Computed values

formula; space group; case; lab value; theory; remark; result
HfTaN; P4/nmm, No. 129; (100) surface, 6.5 Å slab; -; vdW-DF-cx; -; E_vac − EF 2.92 eV
Nb3Mo5; Im-3m, No. 229; tin at the niobium position, 1 out of 12; -; PBEsol; -; substitution energy 1.22 eV
Ag2GeS3; Cmc21, No. 36; -; volume = 22.06 Å³/atom (diffraction); HSE06; -; mean atomic volume 22.6 Å^3/atom
La3Ir2PtSn3; P-62m; (10-10) surface, 6.5 Å film; -; PET-OMAD-S (machine-learned potential); -; surface energy 1.07 J/m²
TaNbN; P21/m, No. 11; (010) surface, 9.3 Å slab; -; r2SCAN; -; "avg. NN distance rNN 2.105 Å; extent of the slab's atomic coordinates along the surface normal 7.696 Å; shortest interatomic distance d_min 2.024 Å"
In3Ga3As4Sb2; Pmm2, No. 25; phosphorus at the antimony position (next to 4 In), 1 out of 4; -; HSE06; -; substitution energy -0.48 eV
Au3ZnSn3; R-3, No. 148; (0001) surface, 11.5 Å slab; -; r2SCAN; -; "avg. NN distance rNN 2.762 Å; extent of the slab's atomic coordinates along the surface normal 9.743 Å; shortest interatomic distance d_min 2.683 Å"
WGe2 (tungsten digermanide); I4/mmm, No. 139; titanium at the tungsten position, 1 out of 9; -; r2SCAN; -; DOS near EF (about ±0.4 eV) 0.271 states/eV per atom
Fe3Ge; Fm-3m, No. 225; tin at the germanium position, 1 out of 8; -; r2SCAN+rVV10; -; "DOS near EF (about ±0.4 eV) 0.779 states/eV per atom; spin polarisation of the electronic states near the Fermi level -50.95 %; cell spin magnetic moment 57.23 μB; maximum atom-resolved spin moment 2.729 μB"
CoAl6Si2; P-62m, No. 189; -; -; TASK; -; DOS near EF (about ±0.4 eV) 0.192 states/eV per atom
W8Ru; I4/mmm, No. 139; -; -; r2SCAN+SOC; -; DOS near EF (about ±0.2 eV) 0.691 states/eV per atom
CeCo2Ge2; I4/mmm, No. 139; (100) surface, 4.0 Å slab; -; PBEsol; -; CBM depth below vacuum 4.04 eV
Mg3CdZn2Te6; Cm, No. 8; lithium at the zinc position (site 1 of 2), 25% Li doping; -; r2SCAN; -; "theoretical largest energy gap near the Fermi level 2.175 eV; theoretical energy of the lowest unoccupied state relative to the highest occupied state 0.000 eV"
Al3Ga2NP4; P1, No. 1; -; -; MACE-MPA-0+D3(BJ) (machine-learned potential); -; "Hill-averaged shear modulus GH 46.96 GPa; VRH-averaged elastic modulus E 122.8 GPa; highest phonon frequency at q = 0 for the cell used in the calculation 544.0 cm⁻¹; excess enthalpy over a mechanical mixture of I-4 Al5NP4 and I-4 Ga5NP4 -19.62 meV atom⁻¹; Poisson's ratio (Hill) 0.307; Vickers hardness predicted by an empirical model 7.091 GPa"
FeAu4Zn3; P4/mmm; -; -; PBEsol+DMFT; -; "largest persistent d-electron local moment in the paramagnet 2.664 μB; largest equal-time local magnetic moment of any d shell 2.791 μB"
SrMgHfPt2; I-4m2, No. 119; -; -; HISS+SOC; -; DOS near EF (about ±0.2 eV) 0.448 states/eV per atom
Ti5Sb3; I4/mcm, No. 140; (101) surface, 4.8 Å slab; -; MS-B86bl; -; E_vac − EF 4.14 eV
V2W3Sn; Cmmm, No. 65; -; -; TM; doubtful: it includes the strain energy of another functional's geometry; formation enthalpy 0.14 eV atom⁻¹
Mn2Au3Al; P4mm, No. 99; neutral vacant gold site (next to 5 Au and 5 Mn), relative to the pure elements, supercell of 24 atoms; -; WC; doubtful: it includes the strain energy of another functional's geometry; formation energy 1.82 eV
Ga7P4As2Sb; Cm, No. 8; neutral vacant gallium site (site 2 of 7), simulation box of 42 atoms; -; r2SCAN; doubtful: the moment doesn't fit the electron count, so bands are partly filled on this k-mesh; "cell spin magnetic moment 2 μB; maximum atom-resolved spin moment 0.354 μB"
ScMo2In4; I4/mmm, No. 139; -; -; HISS; -; "second-order elastic constant C33 261.7 GPa; second-order elastic constant C44 51.67 GPa; highest phonon frequency at q = 0 for the cell used in the calculation 227.5 cm⁻¹; Poisson's ratio (Hill) 0.286"
TiS3 (titanium trisulfide); P21/m, No. 11; scandium at the titanium position, 1 out of 8; undoped TiS3 (P21/m): band gap = 0.9 eV (77 K, photocurrent spectroscopy); HSE06+D3(BJ); -; "theoretical largest energy gap near the Fermi level 1.068 eV; theoretical energy of the lowest unoccupied state relative to the highest occupied state 0.000 eV"
Sn3PtS4Se4; P3m1, No. 156; antimony at the tin position (site 1 of 3), 1 out of 9; -; SG4; doubtful: it includes the strain energy of another functional's geometry; substitution energy 0.74 eV
Ti3V2N4; C2/m, No. 12; (001) surface, 12.4 Å slab; -; PET-OMAD-S (machine-learned potential); -; surface energy 2.23 J/m²
Mg2PdSn2; I41/amd, No. 141; (001) surface, 4.9 Å slab; -; vdW-DF2; doubtful: it includes the strain energy of another functional's geometry; surface energy 0.39 J/m²
CaRhO3; Cmcm; -; -; HSE06; -; maximum atom-resolved spin moment 0.653 μB
CsZnInP2; C2/m, No. 12; (100) surface, 13.3 Å slab; -; r2SCAN+D3(BJ)-ATM; -; surface energy 0.55 J/m²
Zr4RhGa; I422, No. 97; -; -; PBEsol; -; lowest optical phonon frequency at Γ (imaginary shown as negative) 75.86 cm⁻¹
SrCaRuGa; Pm, No. 6; -; -; HSE03; -; "DOS near EF (about ±0.4 eV) 0.591 states/eV per atom; excess enthalpy over a mechanical mixture of R3m Sr2RuGa and R3m Ca2RuGa 2.917 meV atom⁻¹"
BiTe2Br4; P-1, No. 2; ultrathin sheet, number of layers: 2; -; rVV10; -; energy of cleavage 0.36 J/m²
BaPtGa3; I4mm, No. 107; (100) surface, 11.2 Å slab; -; r2SCAN+D3(BJ)+SOC; doubtful: it includes the strain energy of another functional's geometry; surface energy 1.08 J/m²
Ba2AlSnAs; P21/m, No. 11; -; -; MACE-MPA-0 (machine-learned potential); -; mean atomic volume 36.5 Å^3/atom